DFT results

According to DFT-r2SCAN, Ag3VS3Se (space group R3m) has a minimum optical phonon frequency ω_min at the Γ point (imaginary modes negative) of 35.73 1/cm.
According to DFT-PBEsol, Li2ThGeSe4 (space group P2/m, monoclinic) (on the lattice of Li2ThSnSe4) has a theoretical band gap of 1.23 eV.
At the DFT-r2SCAN level, AgCuAl2Te4 (space group I-42m, tetragonal) shows a theoretical band gap of 1.01 eV.
According to DFT (LDA), GaBiTeSe (space group Cm, monoclinic) has an average volume per atom of 26.9 Å^3/atom.
At the HSE06+D3 level, Bi2STeBr2 (space group P3m1) (on the lattice of Bi2STeCl2) shows a theoretical minimum direct band gap of 1.661 eV.
At the PET-OMat-S (machine-learned potential) level, MgTlBiCl6 (space group P312, trigonal) (remark: without LO-TO splitting) shows a maximum zone-center phonon frequency (no LO-TO splitting) of 260 1/cm.
According to DFT-HSE06, Sr2ZnSeO6 (space group Fm-3m, cubic) has a formation energy per atom of -1.83 eV atom⁻¹.
According to DFT-r2SCAN, Hf2TiO6 (space group C2/m) has an average nearest-neighbor distance around Hf (CN = 6) of 2.088 angstrom and an average nearest-neighbor distance around Ti (CN = 6) of 1.959 angstrom.
At the DFT-r2SCAN level, ferroelectric orthorhombic HfO2 (-2% uniaxial strain along [010]) shows an elastic strain energy of 4.883 meV atom⁻¹ and a uniaxial stress (tension positive) of -6.791 GPa.
At the DFT-r2SCAN level, In4Al3As2Bi5 (space group R3m, rhombohedral) shows a theoretical band gap of 0.00 eV.
At the DFT-HSE06 level, MgCd3Te4 (space group P3m1) shows a minimum optical phonon frequency ω_min at the Γ point (imaginary modes negative) of 25.29 1/cm.
At the optPBE-vdW level, trigonal LiNbO3 (+1.2% uniaxial strain along [0001]) shows an average volume per atom of 10.9 Å^3/atom. In the lab, unstrained LiNbO3 (R3c) shows a volume of 10.62 Å³/atom (diffraction).
At the DFT-PBEsol level, SrPdCu2 (space group R-3m, rhombohedral) shows a ρλ perpendicular to the c-axis of 9.995 10⁻¹⁶ Ω m², a ρλ figure of merit for c-axis transport of 25.04 10⁻¹⁶ Ω m², a Poisson's ratio (Voigt–Reuss–Hill average) of 0.336, a longitudinal sound velocity vl (polycrystalline) of 3.878 km s⁻¹, an aggregate shear-wave velocity VS of 1.926 km s⁻¹ and a Debye temperature ΘD from the average sound velocity of 236.9 K.
At the HISS level, RbKLiBi (space group P21/m, monoclinic) shows a longitudinal sound velocity vl (polycrystalline) of 2.533 km s⁻¹, an aggregate shear-wave velocity VS of 1.438 km s⁻¹ and a Debye temperature ΘD from the average sound velocity of 139.8 K.
At the DFT-HSE06 level, Cu2CdTiS2Te2 (space group Fmm2, orthorhombic) (at 2 GPa) shows a theoretical band gap of 0.89 eV.
According to MACE-MPA-0+D3(BJ) (machine-learned potential), InGa3P3As (space group Amm2, orthorhombic) (+1% uniaxial strain along [001]) has a minimum optical phonon frequency ω_min at the Γ point (imaginary modes negative) of 62.69 1/cm.